Calculated properties

## Zr2CN (P-6m2, no. 187)
DFT (LDA) results
volume per atom: 12 Å³ per atom

## NiRh3 (P-6m2, no. 187)
PET-OMAD-S (machine-learned potential) results
volume per atom: 13 Å³ per atom

## TiZrNb2N4 (P4mm, no. 99)
DFT (r2SCAN) results
volume per atom: 11 Å³ per atom

## A-type lanthanum(III) oxide, under 7.5 GPa
PBEsol+D3(BJ) results
volume per atom: 15 Å³ per atom
lab value: La2O3 (Ia-3) at ambient pressure: volume 18.62 Å³/atom (diffraction)

## chalcopyrite lithium gallium ditelluride
PET-OMAD-S (machine-learned potential) results
volume per atom: 29 Å³ per atom

## NbTaC2 (P4/mmm, no. 123)
DFT-PBE results
volume per atom: 11 Å³ per atom

## zincblende beryllium selenide (F-43m, no. 216), under 20 GPa
MACE-MPA-0+D3(BJ) (machine-learned potential) results
volume per atom: 14 Å³ per atom

## perovskite barium metastannate
PET-OMAD-S (machine-learned potential) results
volume per atom: 14 Å³ per atom
lab value: volume 13.87 Å³/atom (diffraction)

## AlKGe (P4/nmm, no. 129)
PW91 results
volume per atom: 26 Å³ per atom

## Zn2CaP2 (P-3m1, no. 164)
r2SCAN+D3(BJ) results
volume per atom: 19 Å³ per atom
lab value: volume 19.31 Å³/atom (diffraction)

## rock-salt KBr (Fm-3m)
DFT-PBEsol results
volume per atom: 35 Å³ per atom
lab value: volume 35.69 Å³/atom (diffraction)

## zincblende boron monoarsenide, ε_biax = +2.4% in the (110) plane
MACE-MPA-0 (machine-learned potential) results
volume per atom: 14 Å³ per atom
lab value: unstrained BAs (F-43m): volume 13.63 Å³/atom (diffraction)

## AlGa3Sb4 (P-4m2, no. 115)
DFT (LDA) results
volume per atom: 28 Å³ per atom

## zincblende carborundum
Tersoff (force field) results
volume per atom: 10 Å³ per atom
lab value: volume 10.35 Å³/atom (diffraction)

## AlB2-type niobium diboride (P6/mmm, no. 191)
DFT (r2SCAN) results
volume per atom: 9 Å³ per atom

## Heusler SnAg2Li (Fm-3m, no. 225)
DFT (r2SCAN) results
volume per atom: 18 Å³ per atom
lab value: volume 17.90 Å³/atom (293 K, diffraction)